Computed values

BeCdHgSe3 in Cm | PBEsol | effective mass of electrons: 0.07 m0
CeAu2Sn2 in #139 | HISS | theoretical bandgap energy: 0.0 eV
LaCoZn3 in #221 | PBEsol+DMFT | theoretical bandgap energy: 0.0 eV
Ba2CaTaO6 in C2/m, -1% biaxial strain in the (001) plane | r²SCAN | DOS within ~0.2 eV of E_F: 0.946 states/eV per atom | strain energy E_s: 1.863 meV per atom | mean in-plane stress (negative in compression): -1.734 GPa
C20H17N3O3 in #1, under 4 GPa pressure | rVV10 (remark: doubtful: the cell isn't fully relaxed) | theoretical minimum direct energy gap: 2.860 eV
La2Sb in I4/mmm, +1.2% biaxial strain in the (001) plane | PET-OMat-S (machine-learned potential) | mean atomic volume: 33 Å³ per atom; vs lab value: unstrained La2Sb (I4/mmm): volume = 32.32 Å³/atom (diffraction)
Cr6FeCo5 in Immm | PET-OMat-S (machine-learned potential) | mean atomic volume: 11 Å³ per atom
tetragonal LaNbO4 | r²SCAN | mean atomic volume: 14 Å³ per atom; vs lab value: LaNbO4 (C2/c): volume = 13.85 Å³/atom (diffraction)